According to PET-OMAD-S+D3(BJ) (machine-learned potential), orthorhombic TiHfSi₂O₈ (Pmmm) (ε_biax = -4.5% in the (010) plane) has a cell volume per atom of 9 Å³/atom.

Measurements on HgTe (F-43m) find a volume of 34.01 Å³/atom (diffraction). At the GGA-PBEsol level, wurtzite HgTe (P63mc) (remark: doubtful) shows a cell volume per atom of 35 Å³/atom.

According to r²SCAN, rhombohedral Al₄IrPt₃ (R3) has a cell volume per atom of 14 Å³/atom.

At the GGA-PBE level, tetragonal ZnCdSeTe (I4̄m2) shows a cell volume per atom of 30 Å³/atom.

According to PET-OMat-S (machine-learned potential), orthorhombic SnSiO₄ (Cmmm) has a cell volume per atom of 10 Å³/atom.

In the lab, SiC (R3m) shows a volume of 10.34 Å³/atom (diffraction). At the non-SCC DFTB (tight binding) level, 4H-carborundum (P6₃mc) (initialized in form 1 of P63mc) shows a cell volume per atom of 11 Å³/atom.

According to GGA-PBE, trigonal AlInYN₃ (P3̄m1) (P3̄m1 ordered phase, 33% dissimilar pairs) has a cell volume per atom of 12 Å³/atom.

In experiments on unstrained HfSi (Pnma), the volume is 16.97 Å³/atom (diffraction). According to GGA-PBEsol, FeB-type hafnium monosilicide (-1% uniaxial strain parallel to [100]) has a cell volume per atom of 17 Å³/atom.

At the GGA-PBE level, BaFeCoAs2 (I-4m2) (+2% biaxial strain in the (001) plane) shows a cell volume per atom of 20 Å³/atom.

According to SevenNet-l3i5 (machine-learned potential), trigonal MnPdFe₂ (P3m1) (remark: not the ground state) has a cell volume per atom of 12 Å³/atom.

According to PET-OMat-S (machine-learned potential), trigonal Sn₃CuAu₂ (P3̄m1) has a cell volume per atom of 22 Å³/atom.

According to PET-OMat-S (machine-learned potential), SiGe5N8 (Pm) (-0.75% biaxial strain in the (010) plane) has a cell volume per atom of 12 Å³/atom.

At the PET-MAD-S 1.6 (machine-learned potential) level, cubic gallium(III) antimonide shows a cell volume per atom of 29 Å³/atom.

At the GGA-PBE level, cubic PtMg (P2₁3) shows a cell volume per atom of 16 Å³/atom.

According to Tersoff (force field), hexagonal SiGe (P6₃mc) has a cell volume per atom of 21 Å³/atom.

According to SevenNet-l3i5 (machine-learned potential), Ruddlesden–Popper Zr₂Ba₃O₇ has a cell volume per atom of 17 Å³/atom.